Calculated properties

crystal, symmetry, observed, functional, result
CsAgI2, I4/mcm, -, HSE06, calculated lowest direct bandgap 3.76 eV
NaGe3P3, Pmc2_1, -, PBE, calculated lowest direct bandgap 1.43 eV
Cs2RbHgF5, Pmm2, -, HSE06, calculated lowest direct bandgap 4.95 eV
defect chalcopyrite CdGa2Se4, -, "smallest direct gap 2.32 eV (thiogallate, 300 K, allowed transition, optical), density 5.32 g/cm³ (defect chalcopyrite)", HSEsol, calculated lowest direct bandgap 2.37 eV; ρ_calc 5.34 g cm⁻³; energy relative to competing phases -19 meV atom⁻¹
CdIn2S4, Fd-3m, "smallest direct gap 2.5 eV (300 K, reflectivity)", r²SCAN, calculated lowest direct bandgap 1.88 eV
Be3(SO4)2Cl2, I-4, -, HSE06, calculated lowest direct bandgap 8.32 eV; ρ_calc 2.31 g cm⁻³; energy relative to competing phases 34 meV atom⁻¹
PbSnSeS, Pmc2_1, -, HSE06, calculated lowest direct bandgap 1.37 eV
cubic antiperovskite Sr3BiN, -, "optical gap 0.89 eV (at an unstated temperature, by diffuse reflectance, on a powder)", PBE, calculated lowest direct bandgap 0.29 eV
Li2ZnSi, F-43m, -, PBE, calculated lowest direct bandgap 1.31 eV
paratellurite (TeO2), -, "smallest direct gap 3.79 eV (alpha-TeO2 (paratellurite), powder, diffuse reflectance spectroscopy), band gap 3.58 eV (powder, 295 K, diffuse reflectance), density 6 g/cm³ (paratellurite, 293 K)", HSE06, calculated lowest direct bandgap 4.20 eV; calculated SOC-corrected band gap 4.06 eV; ρ_calc 5.75 g cm⁻³; energy relative to competing phases 12 meV atom⁻¹
ZnNi3O4, C2/m, -, PBE, calculated lowest direct bandgap 0.94 eV
tetragonal Ruddlesden-Popper Sr3Hf2O7, I4/mmm, -, HSE06+D3, calculated lowest direct bandgap 5.48 eV; ρ_calc 7.06 g cm⁻³; energy relative to competing phases 39 meV atom⁻¹